Calculated properties

CuSe [Cmcm], +1.6% biaxial strain in the (001) plane
functional: PET-OMAD-S (machine-learned potential)
cell volume per atom: 19.4 Å3/atom
measured: unstrained CuSe (P63/mmc): volume = 19.31 Å³/atom (diffraction)